Computed values

ZnLu$_{2}$S$_{4}$, 2D sheet by HSE06 (remark: doubtful) -> electron affinity 6.3 eV
delta-niobium mononitride by SevenNet-l3i5 (machine-learned potential) -> bulk modulus 302 GPa; vs measured: bulk modulus = 319 GPa (on a polycrystal)
TiRuSi (Pnma) by TPSS -> volume 14 Å³/atom; vs measured: TiRuSi (Ima2): volume = 14.16 Å³/atom (diffraction)
Mn$_{2}$Fe$_{3}$PdNi$_{4}$ (P4mm), uniaxially strained by +1.5% along [110] by PBE -> lattice constant a 2.664 Å, lattice constant c 17.38 Å, density 8.333 g/cm³, mean distance to the nearest neighbour 2.523 Å, shortest distance from Fe to its first shell of neighbours 2.498 Å, longest distance from Fe to its first shell of neighbours 2.695 Å
L12 NbRu$_{3}$ by TPSS -> volume 15 Å³/atom
IrNi2Au (Pmmm), at 1.5 GPa by PBE -> lattice constant a 2.729 Å, lattice constant b 3.557 Å, lattice constant c 5.566 Å, density 15.56 g/cm³, mean distance to the nearest neighbour 2.574 Å, shortest distance from Ir to its first shell of neighbours 2.568 Å
β-magnesium arsenide (P$\bar{3}$m1) by GW (G0W0 from PBE) -> calculated band gap 1.3 eV; vs measured: Mg3As2 (cubic, Ia-3): band gap = 2.6 eV
GeSb$_{2}$STe$_{3}$, 2D sheet, uniaxial ΔL/L$_{0}$ = -3% along the in-plane direction orthogonal to a shortest lattice vector by r²SCAN -> mean distance to the nearest neighbour 2.820 Å, height between the outermost atoms 11.04 Å, transverse strain in the plane 1.254 %
AlB$_{5}$P$_{6}$ (Cm), uniaxially strained by +0.8% along [100] by r²SCAN -> calculated smallest direct gap 1.747 eV
CsRbCl$_{2}$ (P$\bar{3}$m1), biaxially strained by +2% in the (0001) plane by GW (G0W0 from PBE) -> calculated smallest direct gap 7.610 eV
Ge4S2SeTe (Pm) by rev-vdW-DF2 -> formation energy -0.2 eV/atom
NbWMo$_{2}$Se$_{8}$ (Pmm2), biaxially strained by +3% in the (010) plane by GFN1-xTB (tight binding) -> volume 20 Å³/atom